Ru(0001) with a quarter monolayer of atomic oxygen adsorbed at hcp hollows in a (2×2) arrangement, F atom (bonded to 3 Ru of the surface) of reacted CF (split into CO (with O from the slab, on Ru) and F (on Ru)), adsorbed at a surface density of 0.99 × 10¹⁴ per cm²
functional: PBEsol ΔSCF on r²SCAN+rVV10 geometries
remark: its lab check passed, but had no case like this; other products may be lower
core-level F 1s binding energy (from the Fermi level, calibrated to one measured line): 683.19 eV

diamond cubic silicon, Zn–O defect pair (Zn_Si–O_i), charge -1, spin 1/2, about Cs symmetry, nucleus: Si with 4 Si at 2.32 to 2.37 Å, 2.32 Å from the atom with the most spin, mean of 2 alike
functional: r²SCAN on HSE06 geometries
remark: the isotropic part lacks core polarization
isotropic ²⁹Si hyperfine coupling a: -21.9 MHz
axial ²⁹Si hyperfine coupling b (A∥ = a + 2b): -2.81 MHz

Si substituting for Al at the RuAl(110)/Ta-terminated WC-type TaN(0001) coincidence interface, solute on the most open Al site, one per 1.51 nm², 6:10 cell match, 24.7° rotation, TaN strain 1.6% and -0.5%
functional: r²SCAN
remark: not checked against measurements; an idealized interface, with no sites tried inside the TaN
segregation energy from a substitutional site in bulk RuAl (negative if bound): 0.24 eV

cubic magnesium oxide (MgO) (space group Fm-3m), P dopant on an O site (P_O), N↑ − N↓ equivalent to 1 μB at q = +2 and 2 μB at q = +1
functional: DD-r²SCAN
remark: one charge is never the lowest (negative U)
mass-weighted displacement ΔQ between the charge states (+2/+1): 5.08 amu^½ Å
largest displacement of an atom between the charge states (+2/+1): 0.78 Å

HCl adsorbed on α-cristobalite SiO2(101) with 2.4 OSiMe3 and 2.4 OH per nm², coverage 0.61 per nm², intact
functional: r²SCAN+rVV10
remark: not checked against measurements; distant slab atoms move, so it may depend on the cell's size; one of several forms of this termination
adsorption energy (negative if bound): -0.49 eV

CO(ad) → C(ad) + O(ad) on Mo(110) (CO precoverage: 12.5 nm⁻²), lateral cell area: 1.12 nm²
functional: r²SCAN+rVV10//rev-vdW-DF2
remark: the same calculation in rev-vdW-DF2 missed its lab check on clean surfaces' barriers; the barrier may be too high, as the path starts above the reactants' lowest state
activation barrier from the adsorbed reactant: 1.74 eV
reverse activation barrier from the separately adsorbed products: 2.81 eV
energy of the transition state relative to the gas-phase reactant: 0.18 eV
energy of the transition state less that on the clean surface, both relative to the gas: 1.44 eV

anatase-phase TiO2 with 1 Ba substituted for Ti and 1 O atom removed in a cell of 12 formula units, minimum-energy configuration among those examined, no residual stress, sp. gr. P1, anatase parent-cell axes (a ≤ b), monodomain at constant strain and 0 K
functional: PBEsol
remark: the same calculation in r2SCAN+rVV10 missed its lab check; the anatase cell is partly reconstructed
mean static permittivity: 39.6
static permittivity along a: 43.4
static permittivity along b: 46.2
static permittivity along c: 29.2

the reaction Ti(CH3CH(CH2)CH3)F3* + H* → TiF3* + CH3CH(CH3)CH3* on Al-terminated γ-TiAl(110)
functional: r²SCAN+rVV10//rev-vdW-DF2
remark: this method puts whole depositions too far uphill; the energy of spin polarization is rev-vdW-DF2's; the slab's lower magnetic state isn't used
reaction energy (each species adsorbed separately): 0.63 eV

gaseous Mn(OH)2, name: dihydroxomanganese
functional: ωB97M-V//ωB97X-D3(BJ)
ground-state spin multiplicity: 6

a parallel bilayer of SnSe2 in AbC AbC stacking, sites lettered from the bottom, anions in capitals
functional: rev-vdW-DF2
remark: not checked against measurements; sensitive to the choice of valence shells
interlayer spacing between the facing atomic planes: 2.887 Å

clean Si-Co-Si trilayer-terminated CoSi2(111) with adsorbed TaF5, non-dissociative adsorption, θ = 0.91 nm⁻²
functional: r²SCAN+rVV10
remark: partly dissociated, with a bond stretched by over 18%
shortest bond from adsorbate Ta to surface Si: 3.11 Å
shortest bond from adsorbate Ta to surface Co: 2.48 Å
shortest bond from adsorbate F to surface Si: 1.69 Å
largest change in Ta-F bond length on adsorption: 0.467 Å

pseudomorphic Cu on V(110)
functional: r²SCAN+rVV10
lower principal misfit strain (positive if stretched) (against its own fcc (111)): -3.5 %
higher principal misfit strain (positive if stretched) (against its own fcc (111)): 18.2 %
biaxial misfit strain (positive if stretched) (against bcc (110) at the same volume per atom): 5.3 %

an O vacancy holding two H in amorphous In-Zn oxide (In:Zn = 2:1), mean over sites
functional: HISS
remark: a learned potential made the glass; not checked against measurements
reaction energy per H of filling the vacancy from H2 gas (negative if favourable) (charge 0 when empty and 0 when filled, Fermi level at the conduction band minimum): 0.07 eV
reaction energy per H of filling the vacancy from H2 gas (negative if favourable) (charge +2 when empty and 0 when filled, Fermi level at the conduction band minimum): 0.25 eV

the reaction AlH2I* → AlH2* + I* on Al/Ir-terminated IrAl(110)
functional: RPBE//rev-vdW-DF2
remark: this method puts whole depositions too far uphill; a bond is so stretched that an adsorbate may be little more than its pieces
reaction energy (each species adsorbed separately): 0.27 eV

aqueous [RuF3(OH)3]²⁻, octahedral, triplet
functional: ωB97M-V/SMD//B3LYP-D4 with no outer waters
HOMO energy: -8.683 eV
LUMO energy (may be a diffuse state): -0.208 eV
continuum solvation energy: -902.9 kJ/mol
dipole moment (about the center of mass): 4.76 D

YPd2Sn (space group Fm-3m)
functional: r²SCAN
remark: the lattice has imaginary phonons at 295 K in one or more functionals
lattice constant a: 6.752 Å
observed: a = 6.702 Å (diffraction)